Eu4PdCuZn2 in P-6m2 | HSE06+D3(BJ) | formation energy -0.26 eV per atom
CdF2 in Pnma, on the lattice of CaF2 | PET-MAD-S 1.6+D3(BJ) (machine-learned potential) | shear modulus (Hill average) 26.28 GPa | Young's modulus (Hill average) 71.35 GPa | Poisson's ratio (Hill average) 0.357 | longitudinal speed of sound in a polycrystal 4.156 km/s | transverse speed of sound in a polycrystal 1.958 km/s | elastic Debye temperature 285.4 K; vs expt.: unstrained CdF2 (Fm-3m): shear modulus = 33 GPa; unstrained CdF2 (fluorite, Fm-3m): Poisson's ratio = 0.36 (295 K, Hill average of single-crystal constants, ultrasonic pulse), longitudinal speed of sound = 4.829 km/s (295 K, Hill average of single-crystal constants, ultrasonic pulse), transverse speed of sound = 2.274 km/s (295 K, Hill average of single-crystal constants, ultrasonic pulse), Debye temperature = 337 K (from elastic constants)
ErPtSb in P42/mmc | rMS-RPBEl | magnetic moment 0.92 μB per atom
orthorhombic C₂HfV₂ in #71 | HSE06 | elastic Debye temperature 627.2 K
rhombohedral CoNb₄NiW₂ in #166 | LDA | magnetic moment 0.07 μB per atom
rhombohedral Ir₃Ni in #166 | LDA | density of states within about 0.2 eV of the Fermi level 1.269 states/eV per atom | mean Fermi velocity 4.094 10⁵ m/s | largest spin moment on one atom 0.000 μB
tetragonal Al₂Ir₂La in #139 | SevenNet-l3i5 (machine-learned potential) | volume 19.2 Å³ per atom
Sc2Hf2CoIrCu2 in P-4m2, +3% biaxial strain in the (100) plane | r2SCAN | lattice constant c 6.606 Å | density 10.13 g/cm³ | mean distance to the nearest neighbour 2.735 Å | shortest distance from Hf to its first shell of neighbours 2.710 Å | longest distance from Hf to its first shell of neighbours 3.405 Å | strain normal to the (100) plane -2.873 %
LuAlB2O6 in R-3 | r2SCANh | volume 9.5 Å³ per atom
SiAs in R3m, on the lattice of SiP | LDA (remark: doubtful: the gap is so narrow that the bands may be crossed or inverted) | calculated smallest direct gap 2.184 eV; vs expt.: unstrained SiAs (C2/m): band gap = 1.45 eV (powder, diffuse reflectance)
tetragonal Cu₄Sn₂Sr in #140, biaxially strained by +1.2% in the (001) plane | r2SCAN | strain normal to the (001) plane -0.595 %
monoclinic KS₃ in #5 | MACE-MPA-0+D3(BJ) (machine-learned potential) | volume 28.0 Å³ per atom
tetragonal AuPdTi in #107 | r2SCAN+rVV10 (remark: doubtful: it includes the strain energy of another functional's geometry) | formation energy -0.64 eV per atom
trigonal In₃Ni₄Y₂ in #164 | SevenNet-l3i5 (machine-learned potential) | formation energy -0.33 eV per atom
orthorhombic F₄HgSr in #63 | HSE06 | calculated smallest direct gap 3.418 eV
rhombohedral BaCu₂Ga in #166 | PBEsol | formation energy -0.21 eV per atom